DFT results

crystal; symmetry; system; functional; remark; result; expt.
InHf4N3; P6_3/mmc; neutral H interstitial defect, calculated in a cell of 48 atoms; r2SCAN; -; maximum host-atom displacement 0.142 angstrom; -
wakefieldite (VYO4); -; -; HSE06; -; "calculated max. energy gap near E_F 4.449 eV; calculated energy gap between occupied and unoccupied states 4.449 eV"; band gap 3.8 eV (zircon, single crystal, optical absorption and reflectance)
Au2Cu2Pd; C2/m; -; rMS-RPBEl; doubtful: it includes the strain energy of another functional's geometry; formation energy referenced to the I4/m phases of PdCu4 and PdAu4 -31.79 meV per atom; -
AlGeTe3; -; neutral vacancy on the Al sublattice in a sheet, calculated in a cell of 40 atoms; HSE06; doubtful; "calculated max. energy gap near E_F 1.193 eV; net magnetic moment of the simulation cell (spin only) 3 μB"; -
Sc2SbTe; R-3m; neutral vacancy on the Sc sublattice, calculated in a cell of 28 atoms; r2SCAN+D3(BJ)-ATM; -; near-Fermi-level density of states (DOS, window half-width ≈ 0.4 eV) 0.400 states/eV per atom; -
PdMo2V3; P4/mmm; neutral vacancy on the Pd sublattice, calculated in a cell of 24 atoms; r2SCAN+SOC; -; near-Fermi-level density of states (DOS, window half-width ≈ 0.4 eV) 0.903 states/eV per atom; -
Al2CoRu; Pmm2; neutral C interstitial defect, 24-atom cell, chemical potentials of the pure elements; LDA; doubtful: it includes the strain energy of another functional's geometry; formation energy 1.58 eV; -
TiPt3S3Te3Se2; Cm; -; HSE06+D3(BJ); -; calculated band gap E_g 0.00 eV; -
SrSbS2I; P21/m; (110) surface, 12.6 Å film; HISS; doubtful: the cells may differ in a second way, such as a distortion that only some of them made, so their differences needn't come from the stated change; calculated band gap E_g 3.00 eV; -
PdScLa2O6; C2/m; neutral H interstitial defect, calculated in a cell of 30 atoms; vdW-DF2; doubtful: the average over energy may be far from the value at the Fermi level itself, and can even change the other way; near-Fermi-level density of states (DOS, window half-width ≈ 0.4 eV) 0.170 states/eV per atom; -
Sn3CuAuCo; P-3m1; -; OFR2; -; near-Fermi-level density of states (DOS, window half-width ≈ 0.4 eV) 0.512 states/eV per atom; -
AlCu2Ni; R3m; -; PET-OMat-S (machine-learned potential); without LO-TO splitting; highest phonon wavenumber at q = 0 (without LO–TO splitting) 343 cm-1; -
tetragonal perovskite RuSrO3; I4/mcm; -; PBEsol; -; "near-Fermi-level density of states (DOS, window half-width ≈ 0.4 eV) 0.558 states/eV per atom; spin polarization around the Fermi energy -16.37 %; largest single-site spin moment (m_max) 0.970 μB"; RuSrO3 (Pnma): ordered moment 1.4 μB (for Ru, neutron powder diffraction)
LaAgCdP2; P3m1; neutral Cd-on-La antisite, 45-atom cell, from the pure elements; PBEsol; -; formation energy 4.56 eV; -
Pd2Co (001); I4/mmm; t_film = 16.6 Å; SOGGA; -; total magnetic moment per atom 0.90 μ_B/atom; -
NiCuCo3; Cm; -; LDA; doubtful: it includes the strain energy of another functional's geometry; formation energy referenced to the I4/m phases of Co4Ni and Cu4Ni 68.27 meV per atom; -
MgZn2N2; P-3m1; (11-20) surface, 8.3 Å film; HSE06; -; IP 5.12 eV; -
OsCs2Cl5Br; I4mm; -; HSE06; doubtful: the cell's symmetry or starting geometry may have kept it from a lower structure; calculated band gap E_g 0.00 eV; -
BaSrAg2Sb2Se6; Pm; -; LDA; -; E_f -0.84 eV per atom; -
Cu4Rh2La; I4/mmm; Zr atom occupying a La lattice site, site fraction 1/4; r2SCAN+D3(BJ)+SOC; -; substitutional energy 0.50 eV; -
YGaAl6N8; P-42m; neutral N vacancy (next to 3 Al and 1 Ga), 32-atom cell; r2SCAN+D3(BJ); doubtful: the moment doesn't fit the electron count, so bands are partly filled on this k-mesh; "net magnetic moment of the simulation cell (spin only) 0.852 μB; largest single-site spin moment (m_max) 0.059 μB"; -
Rh4MgSr; F-43m; neutral vacancy on the Rh sublattice, 24-atom cell, chemical potentials of the pure elements; PBEsol; -; formation energy 1.06 eV; -
Pb2SeTe; P2/m; S substituting for Se (site 2 of 2), 1 in 6; HSE06; -; calculated energy gap between occupied and unoccupied states 0.959 eV; -
Pt2ScSi2; P4/nmm; Ta atom occupying a Sc lattice site, site fraction 1/8; r2SCAN; -; near-Fermi-level density of states (DOS, window half-width ≈ 0.4 eV) 0.366 states/eV per atom; -